Calculated properties

HSE06@PBE run on HfZr3O8 [P-4m2], -2% uniaxial strain along [110] finished: computed energy band gap = 6.17 eV
DFT-PBEsol run on Sb2S3, 2D sheet, +2.25% biaxial strain in its plane finished: EA = 4.41 eV
GLLB-SC run on cubic perovskite BaZrO3 finished: computed energy band gap = 6.12 eV [experimental value: band gap 5.0 eV (perovskite, powder, optical spectroscopy)]
optB88-vdW run on 1T-PtSe2 finished: V/N = 21.3 Å3/atom [experimental value: volume 20.18 Å³/atom (diffraction)]
PET-OMAD-S (machine-learned potential) run on TaCuS2 [P63mc], +3% biaxial strain in the (0001) plane, other dimensions held finished: strain energy per atom = 22.55 meV/atom, mean in-plane normal stress in the tension-positive convention = 7.235 GPa
DFT-PBEsol run on CoRu [#123] (remark: doubtful) finished: net spin moment = 0.18 μB/atom
DFT-PBE run on L11 NiCu (remark: doubtful: it includes the strain energy of another functional's geometry) finished: energy difference ΔE with respect to the P4/mmm phase = -38.01 meV/atom
DFT (r2SCAN) run on ordered Ge0.125Si0.875C [#8] (remark: doubtful) finished: me* = 0.35 m₀
HSEsol run on Bi2S3, 2D sheet, on the lattice of Bi2Se3 finished: computed direct band gap = 1.902 eV
DFT (r2SCAN) run on MgZnSi2O6 [R3], -2.4% uniaxial strain along [11-20] finished: V/N = 8.8 Å3/atom
DFT-PBEsol run on ordered GaP0.5As0.5 [#156] finished: hole eff. mass (directional harmonic avg.) = 0.155 m₀
DFT-PBEsol run on ordered ZnSe0.5Te0.5 [#156], +3% shear strain between [1-100] and [0001] (remark: without LO-TO splitting) finished: top zone-centre optical mode = 212 cm^-1